First-principles data

formula & symmetry & system & method & remark & result & observed \\
\hline
LiYS$_2$ (11-20) & R-3m & 7.7 Å film & GGA-PBEsol & - & ionization energy 5.04 eV & - \\
TaW$_5$Mo$_2$ & Pm & point defect Fe$_{W}$ (next to 2 Mo and 6 W), 1 in 20 & r²SCAN & doubtful & net spin moment of the cell 2.703 μB & - \\
PdNiGe$_2$ (100) & Pmn2$_1$ & 3.6 Å film & GGA-PBE & - & surface energy 1.00 J/m² & - \\
In2NAs & P3m1 & (11-20) surface, 5.8 Å film & PET-OMat-S (machine-learned potential) & - & surface energy 0.37 J/m² & - \\
Ca2HfZrS6 & R3 & As substituting for S (site 2 of 2), 1 in 18 & GGA-PBE & - & net spin moment of the cell 1 μB; largest spin moment on one atom 0.307 μB & - \\
chromium(II) fluoride (010) & P2$_1$/c & 11.6 Å film & HSE06 & - & largest spin moment on one atom 3.773 μB & - \\
HfZrV2S8 & - & sheet & BLYP & - & magnetic moment 0.17 μB per atom & - \\
BaSr$_2$Ca$_3$Hg$_4$ & Pm & - & GGA-PBEsol & - & calculated band gap 0.00 eV & - \\
HfZr$_3$Ti$_2$N$_6$ & P-3m1 & point defect V$_{Zr}$ (q = 0) (site 1 of 2), 48-atom cell & RPBE & - & density of states within about 0.4 eV of the Fermi level 0.327 states/eV per atom & - \\
HfTa$_2$Si$_6$ (001) & C222 & 19.9 Å film & GGA-PBEsol & - & work function 4.25 eV & - \\
magnesium phosphide (111) & Pn-3m & 3.5 Å film & revPBE+D3 & - & electron affinity 2.54 eV & - \\
BiSbSeTe$_2$ & Pm & freestanding sheet, 1 layer & PBE+D3(BJ) & doubtful & electron affinity 4.29 eV & - \\
Sb$_2$SeTe$_2$ & Pm & freestanding sheet, 2 layers & LDA & doubtful & ionization energy 5.28 eV & - \\
FeCoPtNi$_9$ & P3m1 & - & EAM (force field) & - & transverse speed of sound in a polycrystal 2.678 km/s; elastic Debye temperature 400.9 K & - \\
Ge$_2$Si & P2$_1$/m & point defect As$_{Si}$, 1 in 8 & rVV10 & doubtful: it includes the strain energy of another functional's geometry & substitution energy 0.26 eV & - \\
BeGePAs & R3m & point defect V$_{As}$ (q = 0), 28-atom cell, from the pure elements & PBE+D3(BJ) & doubtful: it includes the strain energy of another functional's geometry & formation energy 2.00 eV & - \\
SrCu2O3 & Cmmm & (100) surface, 5.9 Å film & LDA & doubtful: it includes the strain energy of another functional's geometry & surface energy 1.29 J/m² & - \\
Hf$_3$TaSi$_8$ & C222 & point defect V$_{Hf}$ (q = 0) (next to 2 Hf, 10 Si and 2 Ta), 24-atom cell, from the pure elements & LAK & doubtful: it includes the strain energy of another functional's geometry & formation energy 4.11 eV & - \\
Na$_2$PtC$_2$ & P-3m1 & point defect Na$_{i}$ (q = 0), 30-atom cell, from the pure elements & MACE-MPA-0 (machine-learned potential) & - & formation energy 0.13 eV & - \\
Ba & Fm-3m & (111) surface, 7.1 Å film & PET-OMat-S (machine-learned potential) & - & surface energy 0.19 J/m² & - \\
platinum disulfide & P-3m1 & - & PBE+D3(BJ) & without LO-TO splitting & highest zone-center phonon 331 cm⁻¹ & PtS2 (P-3m1): highest zone-centre phonon = 343 cm⁻¹ (film, Raman) \\
GeSi$_3$C$_3$Sn & Cm & - & GGA-PBEsol & - & formation energy 0.30 eV per atom & - \\
CuSi$_2$N$_3$ (110) & Cmc2$_1$ & 14.2 Å film & GGA-PBEsol & - & surface energy 1.60 J/m² & - \\
Y$_2$TaNbO$_8$ & C2 & point defect V$_{Y}$ (q = 0) (site 2 of 2), 24-atom cell, from the pure elements & GGA-PBE & doubtful: the cell isn't fully relaxed & formation energy 14.66 eV & - \\
HgReO3 & Pm-3m & - & r²SCAN & - & density of states within about 0.4 eV of the Fermi level 0.540 states/eV per atom; shear modulus (Hill average) 77.68 GPa; Young's modulus (Hill average) 210.2 GPa; elastic constant C11 367.4 GPa; elastic constant C12 174.5 GPa; elastic constant C44 67.19 GPa & - \\
3R-niobium disulfide & - & freestanding sheet, 1 layer & r²SCAN+rVV10 & - & density of states within about 0.2 eV of the Fermi level 0.837 states/eV per atom & - \\
cadmium chloride & R-3m & freestanding sheet, 1 layer & HSE06@PBE & - & ionization energy 8.94 eV & - \\
niobium carbide (110) & F-43m & 8.6 Å film & rSCAN & - & work function 4.08 eV & NbC (Fm-3m): work function = 4.02 eV (298 K) \\
LaSnPb$_2$ & P4/mmm & - & r²SCAN & doubtful & density of states within about 0.4 eV of the Fermi level 0.534 states/eV per atom & - \\
ZrNbCN & R3m & neutral C-on-N antisite, 28-atom cell & GGA-PBEsol & - & density of states within about 0.4 eV of the Fermi level 0.311 states/eV per atom & - \\
KMgBi & - & thin (100)-oriented layer, about 7 Å thick (on the ordered crystal's own axes), with Hg for the outermost K & PBE+rVV10L & - & density of states within about 0.2 eV of the Fermi level 0.693 states/eV per atom & - \\
RbCd$_4$As$_3$ & R-3m & - & GGA-PBEsol & - & density of states within about 0.4 eV of the Fermi level 0.082 states/eV per atom & - \\